Calculated properties

formula	space group	case	method	computed band-gap energy [eV]	lab value
N-niobia	C2/m, No. 12	-	r²SCAN	2.14	Nb2O5 (phase not stated): band gap = 3.4 eV (approximate)
PbNi2Cl6	P-31m	-	DD-RSH-CAM	5.21	-
Ag3P11	Cm	at 4.5 GPa	HSE	1.36	-
Br6C6	P2_1/c, No. 14	-0.75% (100) biaxial strain	HSE06+D3	3.60	-
BiInSeTe	R3m, No. 160	-	sX-LDA	0.00	-
half-Heusler MgPtSn	-	-	r²SCAN	0.00	-
CCoGeSc	Pmc2_1, No. 26	-	r²SCAN+rVV10	0.00	-
BGa3N2P2	P3m1, No. 156	in the Al3BN2P2 lattice	vdW-DF2	0.00	-
Hf2ZrSe6	R-3	-	LDA	0.33	-
C7Si5	Pm, No. 6	-	GGA-PBEsol	0.00	-
Co2InY	P6_3/mmc, No. 194	-	PBEsol+DMFT	0.00	-
krypton	Fm-3m, No. 225	at 6 gigapascals	HSE06+D3	9.17	Kr (solid, Fm-3m) at ambient pressure: band gap = 11.7 eV (from Wannier series limit, n=2 and 3 lines, optical exciton series)
La5Pb3Zn	P6_3/mcm, No. 193	+1.6% (0001) biaxial strain	HSE	0.00	-
CCaRu	P4/nmm, No. 129	-	TPSS	0.00	-
AuBiS	P1	-	r²SCAN	0.15	-
CdPb2S3	I4/mmm, No. 139	+1% (110) biaxial strain	rSCAN	0.53	-
C2H5NO2	P1, No. 1	at 4 gigapascals	DSH	9.13	-
AlGaIn2N4	Amm2, No. 38	[100] axis strained uniaxially by +1%	AK13	1.44	-
CdZnTe2	Fdd2	-	HSE	1.79	-
SSnTe	I2_12_12_1, No. 24	-	r²SCANh	1.86	-
MoPt3	Pm-3m, No. 221	-	HSE12s	0.00	-
CdCs2S2	Ibam, No. 72	-	MS0	2.96	-
Bi3ClO4	P4/mmm, No. 123	-	HSE	2.00	Bi3ClO4 (C2/c): band gap = 3.16 eV (powder, optical absorption edge)
B3C2Gd2	Cmmm, No. 65	[001] axis strained uniaxially by -0.75%	HSEsol	0.00	-
15R-silicon carbide	R3m, No. 160	+1.5% [11-20]/[1-100] shear strain	GFN1-xTB (tight binding)	2.23	unstrained SiC (15R, R3m): band gap = 2.9 eV (300 K)
CoHf2Ir2MoSi3	Amm2, No. 38	-	GGA-PBEsol	0.00	-
AlCoIr6	P4/mmm, No. 123	in the CoCu6Al lattice	PBEsol+DMFT	0.00	-
NiTe2	Cmcm	-	HSE	0.00	NiTe2 (P-3m1): band gap = 0 eV (a metal, no gap)
Mo2Se4SnTe2	Cm, No. 8	-	HISS	0.00	-
Ru3Ta	Pm-3m, No. 221	-	PBEsol+DMFT	0.00	-
Cl4MoOTl	C2, No. 5	-	HSE	1.71	-
lithium orthoniobate	I-43m, No. 217	-	HSE	5.65	-